Q: What does r2SCAN give for CrH<sub>6</sub>Ra<sub>2</sub> (space group Fm-3m, cubic)?
A: The magnetic moment is 0.34 μ_B/atom.

Task: estimate the r2SCAN+U result for Gd<sub>2</sub>Mo<sub>2</sub>O<sub>7</sub> (space group I4<sub>1</sub>/a, tetragonal).
Answer: magnetic moment 1.64 μ_B/atom
As measured, Gd2Mo2O7 (cubic pyrochlore, Fd-3m) has a saturation moment per atom of 1.436 μB (powder, 2.5 K, magnetisation).